Formula & Symmetry & System & Method & Calculated bandgap [eV] & lab value \\
\hline
K$_{2}$CaC$_{2}$O$_{6}$ & R$\bar{3}$m & - & HSE06@PBE & 6.50 & - \\
Al4AsP3 & P-43m & +1.5% biaxial strain in the (111) plane & GW (G0W0@PBE) & 1.82 & - \\
anhydrous magnesium chloride (MgCl$_{2}$) & P4$_{2}$/mnm & +1% biaxial strain in the (001) plane & HSE06@PBE & 5.92 & unstrained MgCl2 (R-3m): band gap = 9.2 eV \\
ordered Ga$_{0.5}$Al$_{0.5}$Sb & P$\bar{4}$m2 & - & HSEsol+SOC & 0.68 & - \\
YSc$_{2}$AlN$_{4}$ & Cm & Cm order with 46% unlike pairs & SCAN & 0.76 & - \\
tetragonal CaEuO6Ti2 & I-42m, no. 121 & - & AM05+U & 0.40 & - \\
Y$_{2}$ZnO$_{4}$ & R3m & -4.5% biaxial strain in the (11-20) plane & revPBE & 2.43 & - \\
brownmillerite barium indium oxide & - & -2.25% uniaxial strain along [100], other dimensions held & DFT-PBE & 1.19 & Ba2In2O5 (Ima2): optical gap = 2.94 eV (at an unstated temperature, by diffuse reflectance spectroscopy, on a polycrystal) \\
Hf2Zr3CN4 & R-3m & -0.5% biaxial strain in the (0001) plane & DFT (r2SCAN) & 0.00 & - \\
In$_{5}$GaP$_{6}$ & P3m1 & -0.75% uniaxial strain along [0001] & SCAN & 0.82 & - \\
InAlN2 & R-3m & +1% biaxial strain in the (0001) plane & DFT-PBEsol & 1.78 & Al0.5In0.5N (alloy, wurtzite, P63mc): optical gap = 2.56 eV (film, sputtered on sapphire, degenerate n-type 10^20-10^21 cm-3, Burstein-Moss shifted) \\
hafnium germanate (HfGeO$_{4}$) & P$\bar{4}$m2 & - & WC & 1.02 & - \\